Simulation summary

crystal & symmetry & case & method & remark & result & experimental value \\
\hline
AgPd8 & I4/mmm & - & BEEF-vdW & - & calculated band gap 0.00 eV & - \\
arsenic dioxide & Im-3m & - & rev-vdW-DF2 & - & volume 11.8 Å³ per atom & AsO2 (Pnma): volume = 13.63 Å³/atom (diffraction) \\
double perovskite Ba2MgWO6 & Fm-3m & - & DFT (LDA) & - & mean electron effective mass 1.04 electron masses & - \\
rhombohedral indium monoselenide & - & - & r2SCAN+D4 & - & calculated band gap 0.83 eV & band gap = 1.35 eV (layered bulk crystal, polytype not specified, optical transmission) \\
CsRb3Te2 & P-4m2 & - & vdW-DF & - & hole mass (harmonic mean over directions) 2.215 m_e & - \\
BaPbLu4O8 & Amm2 & - & DD-PBE0 & - & calculated band gap 4.59 eV & - \\
AlW4MgC2 & P-6m2 & - & DFT-HSE06 & - & volume 13.6 Å³ per atom & - \\
Zn3Ba2 & P-3m1 & - & DFT-PBEsol & - & bulk modulus 23 GPa & - \\
wurtzite aluminum antimonide & P6_3mc & biaxial ε∥ = -0.75%, (0001) plane & PBEsol on HSE06 bands + spin-orbit coupling & - & electron mobility at 300 K (mean over directions) 257.1 cm²/(V s); electron mobility at 300 K (in the strained plane, on average) 202.3 cm²/(V s); electron mobility at 300 K (normal to the strained plane) 366.7 cm²/(V s); hole mobility at 300 K (mean over directions) 993.5 cm²/(V s); hole mobility at 300 K (in the strained plane, on average) 1280 cm²/(V s); hole mobility at 300 K (normal to the strained plane) 420.2 cm²/(V s) & unstrained AlSb (F-43m): hole mobility = 0.042 m²/(V s) (300 K, pure); unstrained AlSb (phase not stated): electron mobility = 200 cm²/(V s) (298 K, highest value measured) \\
ZrIn2F6 & P-3m1 & - & DFT (LDA) & - & formation energy -2.97 eV per atom & - \\
Pb3ZnO4 & Pmm2 & - & MS-PBEl & doubtful: it includes the strain energy of another functional's geometry & formation energy -0.95 eV per atom & - \\
Pb3CdSTe3 & Amm2 & - & TASK & - & calculated smallest direct gap 1.617 eV & - \\
La3SrBa2N3O3 & Cm & - & DFT-PBEsol & doubtful: it relaxed to a cell whose proportions differ from the given one's by over 8% & calculated band gap 1.13 eV & - \\
scheelite-type scandium vanadate & - & biaxial ε∥ = +1%, (110) plane & DFT-r2SCAN & - & volume 10.5 Å³ per atom & unstrained ScVO4 (I41/amd): volume = 11.79 Å³/atom (296 K, diffraction) \\
Zn2Cu4Si2Se5S3 & P1 & +6.75% shear deformation between [001] and [100] & r2SCAN+D3(BJ) & doubtful & mean electronic relative permittivity 7.491; long-wavelength refractive index (mean over directions) 2.737 & - \\
PdRhY2 & Fm-3m & - & DFT-HSE06 & - & density of states within about 0.2 eV of the Fermi level 0.429 states/eV per atom; mean Fermi velocity 7.856 10⁵ m/s & - \\
AlCu2Ni2 & I4/mmm & biaxial ε∥ = +2%, (001) plane & EAM (force field) & - & lowest optical phonon at the zone centre (negative if imaginary) 130.0 cm⁻¹ & - \\
Ir3Ca2As & R-3m & - & DFT-r2SCAN & - & volume 17.7 Å³ per atom & - \\
Au2RbPSe4 & I222 & pressure: 1.5 GPa & HISS & - & calculated band gap 2.05 eV & - \\
Ti4AsSbBi2 & P2/m & - & PET-MAD-S 1.6 (machine-learned potential) & - & shear modulus (Hill average) 39.71 GPa; Young's modulus (Hill average) 103.2 GPa; Poisson's ratio (Hill average) 0.300; longitudinal speed of sound in a polycrystal 4.206 km/s; transverse speed of sound in a polycrystal 2.249 km/s; elastic Debye temperature 269.8 K & - \\
Zr3CN2 & P-3m1 & - & DFT (LDA) & - & density of states within about 0.2 eV of the Fermi level 0.300 states/eV per atom & - \\
InPdIrSc & I-4m2 & - & DFT (LDA) & - & density of states within about 0.2 eV of the Fermi level 0.368 states/eV per atom; mean Fermi velocity 5.890 10⁵ m/s & - \\
SnCdPb2Se4 & R3m & - & OFR2 & - & calculated band gap 0.36 eV & - \\
CuIr & I4_1/amd & - & DFT-PBEsol & - & resistivity at 300 K 18.0 μΩ cm & - \\